Simulation summary

ScTlSnBr6 (P312), +1.5% uniaxial strain along [1-100] by DFT (r2SCAN) => unit-cell edge length a 7.422 Å, unit cell dimension c 6.951 Å, crystallographic density D_x 4.299 g/cc, nearest-neighbor distance averaged over all atoms 2.771 Å, minimum first-shell distance around Sc 2.662 Å, longest Sc–neighbour distance in the first coordination sphere 2.670 Å
barium antimonide (Ba3Sb2) (P-3m1) by hybrid DFT (HSE06) => calculated smallest direct gap 1.134 eV
RbGaH4 (F-43m) by r2SCAN+D3(BJ)-ATM => lowest zone-centre optic mode frequency (negative when imaginary) 83.77 cm^-1, average electronic part of the relative permittivity 2.565, n_∞ (orientational average) 1.602, extraordinary minus ordinary refractive index 0.000
V3Ru (Pm-3n) by DFT-PBEsol (remark: without LO-TO splitting) => highest phonon wavenumber at q = 0 (without LO–TO splitting) 348 cm^-1
Fe2AlB2 MAB phase by DFT (r2SCAN) => magnetic moment 0.60 μ_B/atom; vs experimental value: saturation moment per atom 0.5 μB (orthorhombic AlFe2B2 type, powder, SQUID magnetometry)
BiAsO4 (Pbcn) by DFT-PBEsol (remark: doubtful) => directionally averaged hole effective mass (harmonic mean) 0.786 m₀
aluminum cobalt silicide (Al3Co4Si4) (I-43m) by MS2 => ΔE_f -0.03 eV per atom
SrPd2SiAs (I4mm) by SG4 => calculated band-gap energy 0.00 eV